DFT results

Task: estimate the GGA-PBEsol result for InAlBi2 (R-3m) (remark: without LO-TO splitting).
Answer: highest optical phonon frequency at Γ 186 cm⁻¹

Q: What does PBE+D3(BJ) give for HfPtS4 (P2/m, no. 10) (+2.4% biaxial strain in (100), no Poisson relaxation) (remark: without LO-TO splitting)?
A: The highest optical phonon frequency at Γ is 334 cm⁻¹.

Task: estimate the WC result for HgZnSeTe (P3m1) (on the lattice of CdZnSeTe) (remark: without LO-TO splitting).
Answer: highest optical phonon frequency at Γ 220 cm⁻¹

Task: estimate the MACE-MPA-0 (machine-learned potential) result for Mn6InGaN2 (P4/mmm, no. 123) (remark: without LO-TO splitting).
Answer: highest optical phonon frequency at Γ 523 cm⁻¹

Q: What does PET-OMat-S (machine-learned potential) give for Pd2Si (P-62m) (at 2.5 GPa) (remark: without LO-TO splitting)?
A: The highest optical phonon frequency at Γ is 352 cm⁻¹.

Q: What does rVV10 give for GeBi2In2Te7 (P-3m1, no. 164) (remark: without LO-TO splitting)?
A: The highest optical phonon frequency at Γ is 141 cm⁻¹.

Q: What does GGA-PBE give for CaMgSi (Pnma, no. 62) ([001] axis strained uniaxially by +0.8%) (remark: without LO-TO splitting)?
A: The highest optical phonon frequency at Γ is 285 cm⁻¹.

Task: estimate the PBE+D4 result for InSb (-1% isotropic strain within the (111) plane) (remark: without LO-TO splitting).
Answer: highest optical phonon frequency at Γ 179 cm⁻¹
When unstrained InSb (zinc blende, F-43m) is measured, the highest zone-centre phonon is 180 cm⁻¹ (Raman spectroscopy).